Computed values

At the WC level, W2MoCrN4 (P-3m1) (uniaxially strained by -0.75% along [11-20]) (remark: doubtful) shows a calculated band-gap energy of 0.00 eV.
At the PBE0@PBE level, ZrSi3O8 (Fmm2) shows a calculated band-gap energy of 7.28 eV.
At the HSE06 level, 6H-zinc monosulfide (initial structure: P63mc, variant 2) shows a calculated band-gap energy of 3.42 eV. Measurements on it find a band gap of 3.84 eV (6H).
At the HSE06@PBE level, Cs2Pt3S2Se2 (Fmm2) (uniaxial [100] strain of +3%, laterally clamped) shows a calculated band-gap energy of 2.43 eV.
At the PBE+D3(BJ) level, magnesium antimonate (MgSb2O6) (Cmmm) shows a calculated band-gap energy of 0.40 eV. As measured, MgSb2O6 (P42/mnm) has an optical gap of 4.3 eV (powder, optical).
According to optB88-vdW, In2PSb (R3m) (at 2 GPa) has a calculated band-gap energy of 0.00 eV.
At the rev-vdW-DF2 level, molybdic anhydride (MoO3) (Cmcm) (under 4 GPa) (remark: doubtful: the gap is so narrow that the bands may be crossed or inverted) shows a calculated band-gap energy of 0.04 eV. As measured, MoO3 (Pnma) at ambient pressure has a band gap of 2.8 eV (powder, diffuse reflectance).
At the PBE+D3(BJ) level, Pb3Ge8C (Pm) (on the lattice of Sn3Ge8C) shows a calculated band-gap energy of 0.00 eV.